Formula  Symmetry  Method  V/N [Å3/atom]  measured
CrCoF6  P-1  r²SCAN+U  11.6  -
PtBaP  P6_3/mmc  DFT (r2SCAN)  24.2  -
lautite (CuAsS)  -  hybrid DFT (HSE06)  19.7  volume = 19.37 Å³/atom (diffraction)
MgY2H2  I4/mmm  DFT (r2SCAN)  18.2  -
Ag3Rb2BH4  P3  r²SCAN+rVV10  20.3  -
Al2ZnSrSi  I4mm  DFT (r2SCAN)  20.0  -
Nb4Pb2K2O13  Amm2  DFT (r2SCAN)  14.5  -
ordered AlGe0.5Si0.5S  P2_1/m  hybrid DFT (HSE06)  23.4  -
SrCsAsO4  Cmcm  DFT (r2SCAN)  18.1  -
Al2Pd2Ca  I4/mmm  DFT (r2SCAN)  19.2  -
MgSc2  I4/mmm  DFT-PBEsol  23.3  -
Cs2LiNbS4  C2  DFT (r2SCAN)  32.7  Cs2LiNbS4 (P-1): volume = 30.37 Å³/atom (diffraction)
dichlorine oxide  I4_1/amd  vdW-DF3-opt2  20.3  -
Hf3Ge2  P4/mbm  DFT (r2SCAN)  18.8  -
Sb4Te2Se  R-3m  r²SCAN+rVV10  31.1  -
ScNbTe4  P-3m1  r²SCAN+rVV10  28.1  -
PdAu2O4  P4/m  DFT-PBEsol  15.4  -
SnMo3Nb3Si  R3  r²SCAN+rVV10  16.4  -
RuAs2O6  P-31m  DFT (r2SCAN)  9.9  -
CdZr3C  Cmcm  r²SCAN+rVV10  18.8  -
SnPt4Se6  P3m1  hybrid DFT (HSE06)  24.6  -
ZnKSb  P6_3/mmc  DFT (r2SCAN)  31.2  volume = 31.24 Å³/atom (diffraction)
TiHfNBr2  P3m1  DFT (r2SCAN)  18.7  -
rubidium monophosphide  P2_12_12_1  DFT (r2SCAN)  31.3  -
Sn2PbBr6  C2/m  r²SCAN+rVV10  31.7  -
β-hafnium nitride bromide  -  rev-vdW-DF2  18.5  HfNBr (Pmmn): volume = 21.12 Å³/atom (diffraction)
BaSi2B2O8  P-3  DFT (r2SCAN)  12.2  BaSi2B2O8 (Pnma): volume = 11.57 Å³/atom (diffraction)
KTe3  Pmmn  r²SCAN+rVV10  36.5  -
BeRb2SiO4  F-43m  DFT (LDA)  12.9  -
Sn2TeCl2  R-3m  r²SCAN+rVV10  30.3  -
Th2CeO6  Immm  DFT (r2SCAN)  14.2  -
Zn3NaBO5  P1  DFT (r2SCAN)  10.5  -